Simulation summary

Compound	Symmetry	Case	experimental value	Theory	Remark	Result
Sc2WC3 (131)	C2/m	-	-	r2SCAN	-	specific surface energy 1.31 J m-2
TbAlB4	Cmmm	-	-	r2SCAN	-	formation energy -0.55 eV atom⁻¹
Al9Sb7Te3	Cm	(100) surface	-	r²SCAN+rVV10	-	specific surface energy 0.64 J m-2
KSrGeNbO6	F-43m	temperature: 300	-	r2SCAN	-	lattice thermal conductivity along the most conductive direction at 300 K (BTE, r2SCAN) 8.94 W/(m·K); r2SCAN-BTE orientationally averaged lattice thermal conductivity at 300 K in the isotopically pure limit 9.06 W/(m·K); τ_4ph⁻¹/τ_tot⁻¹ for heat-carrying modes (r2SCAN-BTE, T = 300 K) 7.0 %; phonon mean-free-path at a normalised accumulated thermal conductivity of 0.5 at 300 K (Peierls–Boltzmann equation, r²SCAN) 16.5 nm; lattice thermal conductivity κ_a at 300 K from r2SCAN BTE calculations 8.94 W/(m·K); r2SCAN lattice thermal conductivity κ_L in the b direction at 300 K from the phonon Boltzmann equation 8.94 W/(m·K)
barium perrhenate (BaRe2O8)	I-4	-	-	r2SCAN	without LO-TO splitting	highest phonon wavenumber at q = 0 (without LO–TO splitting) 1005 cm-1
YAuTe2	P-421m	-	-	r2SCAN	-	density 7.77 g cm⁻³; decomposition energy (negative if stable) 62 meV atom⁻¹; cohesive energy 4.04 eV atom⁻¹
Co3BeSi4	Immm	-	-	r2SCAN	-	computed energy band gap 0.00 eV
B2 NiGa	-	-	volume = 12.02 Å³/atom (diffraction)	r2SCAN	-	mean atomic volume 11.9 A^3/atom
CuTeBrCl4	C2	-	-	r²SCAN+U+rVV10	-	density 3.79 g cm⁻³; decomposition energy (negative if stable) 43 meV atom⁻¹
LiVS2	P31m	-	-	r2SCAN	-	density 3.19 g cm⁻³; cohesive energy 4.41 eV atom⁻¹
Ag3SbTe4 (001)	I-42m	-	-	r2SCAN	-	ionization energy 5.13 eV
Zr3Nb2	R-3m	-	-	r2SCAN	-	magnetic moment 0.00 μB per atom
ordered Mg0.875Cd0.0625Zn0.0625O	P4/mmm	-	-	Boltzmann equation in r²SCAN	-	lattice thermal conductivity anisotropy ratio κ_max/κ_min at 300 K (BTE, r2SCAN) 1.02; minimum over directions of the lattice thermal conductivity κ_l at 300 K from r2SCAN Boltzmann transport 15.60 W/(m·K); mean relative spectral width of the phonon modes at 300 K from Boltzmann transport theory at the r²SCAN level 1.29 %; r²SCAN-calculated mean κ_ph at 300 K 15.7 W/(m·K)
Sc4SbSeBr4 (100)	P2/c	-	-	r2SCAN	-	specific surface energy 0.02 J m-2
Zn2AuInTe4	I-42m	temperature: 600, bands: hse06, carriers: holes, doping: 19	-	AMSET without the carriers' screening of phonons (r²SCAN's bands fitted to HSE06's, with spin-orbit coupling)	-	p-type Seebeck coefficient S (10¹⁹ cm⁻³, 600 K, AMSET) 347 μV K⁻¹; maximum p-type power factor at 600 K from AMSET 17.3 μW/(cm K²); maximum p-type power factor along the best axis at 600 K from AMSET 17.8 μW/(cm K²); AMSET p-type PF_best/PF_worst at 600 K and the optimal doping for the best axis 1.1; maximum p-type thermoelectric figure of merit at 600 K (assumed κ_L) 0.65
ordered Rb0.75K0.25BaTiNbO6	R3m	-	-	r²SCAN, of the electrons alone, at long wavelengths	-	optical anisotropy Δn 0.122; refractive index 2.241